Computed values

compound  space group  functional  result  measured
hexagonal K-Ba-Bi compound KBaBi  P-62m  r²SCAN  theoretical density 4.97 g cm⁻³; E_hull (compound itself excluded from the hull) 52 meV/atom; cohesive energy per atom 2.60 eV atom⁻¹  -
cubic Li-Ir compound LiIr  Fd-3m  GGA-PBE  theoretical density 12.54 g cm⁻³; cohesive energy per atom 4.59 eV atom⁻¹; density of states at the Fermi level 0.75 per eV per atom  -
rhombohedral scandium cobalt silicide Sc2Co3Si  R-3m  r²SCAN  maximum on-site magnetic moment 1.16 μ_B; magnetisation μ_0M 0.37 T; abs(P(E_F)) 7 %; ferromagnetic stabilization energy relative to the lowest competing magnetic order 29.2 meV per magnetic atom  -
trigonal SrGe4O9  P321  HSE  mean atomic volume 13 Å³/atom  volume = 12.60 Å³/atom (293 K, diffraction)